pyrochlore Mn<sub>2</sub>O<sub>7</sub>Y<sub>2</sub> was studied in PBE+U, where its highest spin moment of any atom equals 3.144 Bohr magnetons. YGa4N5 (Immm) was studied in MACE-MPA-0+D3(BJ) (machine-learned potential), where its lowest zone-center optical phonon frequency (negative if imaginary) equals -257.7 cm-1. Within HSE06@PBE, monoclinic Mo<sub>4</sub>S<sub>5</sub>Se<sub>3</sub> (Cm, #8) (under biaxial strain of -2.4% in the (100) plane) is found to have a calculated minimum vertical band gap of 1.642 eV. Within MACE-MPA-0+D3(BJ) (machine-learned potential), Ba2ZrHfO6 (Fm-3m) is found to have a ΔH<sub>f</sub> of -3.5 eV per atom. trigonal ReSTe (P-3m1, #164) was studied in PBE+D3(BJ), where its ΔH<sub>f</sub> equals -0.1 eV per atom. rhombohedral Al<sub>5</sub>BiSb<sub>4</sub> (R3m, #160) was studied in DFT-PBE, where its density equals 4.477 g/cm3, its average nearest-neighbor distance equals 2.705 Å, its lattice parameter along the a axis equals 4.436 Å, its length of lattice vector c equals 54.26 Å and its Al-site bond length averaged over the 4 nearest neighbours equals 2.715 Å. Within MACE-MPA-0+D3(BJ) (machine-learned potential), Ba2YTaO6 (P4/mmm) is found to have a second-order elastic constant C<sub>44</sub> of 69.27 GPa, a Hill-averaged Poisson ratio of 0.254, an isotropic aggregate V<sub>P</sub> of 5.943 km s⁻¹, a polycrystalline shear wave velocity of 3.412 km s⁻¹ and a Debye temperature from elastic wave velocities of 453.9 K. rhombohedral graphite (carbon) (starting from the C2/m structure) was studied in PET-OMat-S (machine-learned potential) (remark: doubtful: it includes the strain energy of another functional's geometry), where its relative energy vs. the P63/mmc polymorph equals -1.34 meV/atom. Within GFN1-xTB (tight binding), Ga8P3As5 (P2) (-1.5% uniaxial strain along [100]) is found to have an E<sub>strain</sub> of 1.424 meV/atom and an applied uniaxial stress (σ > 0 for tension) of -1.353 GPa. Within MACE-MPA-0 (machine-learned potential), Ru2GeSi (P21) (+0.8% uniaxial strain along [010]) is found to have an E<sub>strain</sub> of 0.461 meV/atom and an applied uniaxial stress (σ > 0 for tension) of 1.307 GPa. orthorhombic MgO<sub>2</sub>Zn (Cmmm, #65) was studied in HSE06@PBE, where its calculated minimum vertical band gap equals 3.677 eV. Measurements on MgO2Zn (alloy, P63mc) find a band gap of 4.5 eV (film). rhombohedral Al<sub>4</sub>C<sub>5</sub>HfZr (R3m, #160) (under biaxial strain of -3% in the (11-20) plane) was studied in DFT-PBE, where its average DOS within approximately ±0.4 eV of the Fermi level equals 0.156 states/eV per atom, its E<sub>strain</sub> equals 28.49 meV/atom and its average in-plane stress (tensile positive) equals -13.18 GPa. ZnGeO3 (C2/c) (+1.2% uniaxial strain along [001]) was studied in mBJ, where its calculated minimum vertical band gap equals 4.092 eV. trigonal AlAsIn<sub>2</sub>Sb<sub>2</sub> (P3m1, #156) was studied in DFT-PBE, where its lowest zone-center optical phonon frequency (negative if imaginary) equals 34.45 cm-1. Within SevenNet-l3i5 (machine-learned potential), rhombohedral AlBiO<sub>6</sub>ScY (R3, #146) is found to have a second-order elastic constant C<sub>44</sub> of 57.68 GPa, a Hill-averaged Poisson ratio of 0.319, an isotropic aggregate V<sub>P</sub> of 6.042 km s⁻¹, a polycrystalline shear wave velocity of 3.114 km s⁻¹ and a Debye temperature from elastic wave velocities of 444.0 K. Within SevenNet-0 (machine-learned potential), hexagonal KLiSe<sub>2</sub> (P6<sub>3</sub>/mmc, #194) is found to have a ΔH<sub>f</sub> of -0.9 eV per atom.